We ran r2SCAN on K3RbBeAs2 (R3m) and found that its CBM effective mass is 0.29 m_e.

When MgZnSe2 (P3m1) is calculated with PBEsol on HSE06 bands + SOC, the directionally averaged electron mobility at 300 K is 437.1 cm²/(V s), the electron mobility (⊥ c, 300 K) is 456.5 cm²/(V s), the electron mobility along the c axis at 300 K is 398.4 cm²/(V s), the μh (300 K, directional average) is 32.14 cm²/(V s), the 300 K ab-plane hole mobility μh is 38.86 cm²/(V s) and the c-axis μp at 300 K is 18.71 cm²/(V s).

We ran r2SCAN on RuCu2Al (Pmmm) and found that its atomic volume is 12.5 Å^3/atom.

We ran PBEsol on Rb4OBrI (I4mm) and found that its CBM effective mass is 0.35 m_e.

We ran HSE06 on AgCu5 (R32) (on the lattice of RhCu5) and found that its theoretical electronic band gap is 0.00 eV.

When CrAu3 (Pm-3m) is calculated with optB88-vdW+SOC, the DOS within ~0.2 eV of EF is 0.463 states/eV per atom, the largest atomic spin magnetic moment is 3.739 μB and the maximum on-site orbital magnetic moment (absolute value) is 0.039 μB.

When Hf2TaSn (Ama2) is calculated with r²SCAN+D3(BJ)+SOC, the heat of formation is -0.17 eV/atom.

As measured, ZnGeP2 (I-42d) has a volume of 20.05 Å³/atom (diffraction). When zinc germanium phosphide (P-4m2) is calculated with r2SCAN, the atomic volume is 19.8 Å^3/atom.